First-principles data

tetragonal SnGeS₄ (I-4) was studied in r2SCAN, where its ΔHf equals -0.41 eV per atom.
Within r²SCAN+rVV10, orthorhombic CsYBeTe₃ (Cmcm) is found to have a ΔHf of -1.25 eV per atom.
tetragonal copper magnesium tin sulfide (Cu₂MgSnS₄) (I-42m) was studied in r2SCAN, where its ΔHf equals -0.73 eV per atom.
tetragonal Mg₂SnSiP₄ (I-4) was studied in r2SCAN, where its ΔHf equals -0.47 eV per atom.
As measured, Na2S2 (P63/mmc) has a formation enthalpy of -398 kJ/mol (powder, 298.15 K, experimental value quoted from the National Bureau of Standards tables). Within r²SCAN+rVV10, β-Na2S2 (P63/mmc) is found to have a ΔHf of -1.02 eV per atom.
MgCd3Te4 (Amm2) was studied in HSE06, where its ΔHf equals -0.70 eV per atom.
rhombohedral LuGa(BO₃)₂ (R-3) was studied in r2SCAN, where its ΔHf equals -2.83 eV per atom.
trigonal Y₃Zr₂N₄ (P-3m1) was studied in r2SCAN, where its ΔHf equals -1.73 eV per atom.
triclinic Ba₄Sr₂Y₃Sb₃O₁₈ (P1) was studied in r2SCAN, where its ΔHf equals -2.94 eV per atom.
Within r²SCAN+U+rVV10, monoclinic VTcOF₅·4H₂O (P2₁) is found to have a ΔHf of -1.73 eV per atom.
tetragonal Ba₂Ta₅O₉ (P4/mmm) was studied in r2SCAN, where its ΔHf equals -2.84 eV per atom.
K2AuP (Cmcm) was studied in r²SCAN+rVV10, where its ΔHf equals -0.58 eV per atom.
Within r2SCAN, VCo2Pt (R-3m) is found to have a ΔHf of -0.21 eV per atom.
orthorhombic ruthenium tetraboride (RuB₄) (Pmmn) was studied in r2SCAN, where its ΔHf equals -0.09 eV per atom.
orthorhombic UMoO₅ (Pcca) was studied in r²SCAN+U, where its ΔHf equals -2.83 eV per atom.
Within r²SCAN+rVV10, orthorhombic Bi₂GeO₅ (Cmc2₁) is found to have a ΔHf of -1.59 eV per atom.
Within r2SCAN, monoclinic LiCaAlN₂ (P2₁/c) is found to have a ΔHf of -1.23 eV per atom.
Within r²SCAN+D4, monoclinic C₁₄H₉N₂Cl (P2₁) is found to have a ΔHf of 0.02 eV per atom.
monoclinic AgFeF₅ (C2/c) was studied in r2SCAN, where its ΔHf equals -2.06 eV per atom.
When Co (Fm-3m) is measured, the formation enthalpy is 0.11 kcal/mol (face-centered cubic, 298 K, relative to hexagonal Co). face-centered cubic cobalt metal was studied in r2SCAN, where its ΔHf equals 0.00 eV per atom.
Within r2SCAN, hexagonal PrNiHg (P-62m) is found to have a ΔHf of -0.37 eV per atom.
Within r2SCAN, monoclinic Ag₂MgSiSe₃S (Cm) is found to have a ΔHf of -0.64 eV per atom.
hexagonal Pt₂ZrIn (P6₃/mmc) was studied in r2SCAN, where its ΔHf equals -0.96 eV per atom.
Within r2SCAN, tetragonal BaNb₇O₉ (P4/mmm) is found to have a ΔHf of -2.52 eV per atom.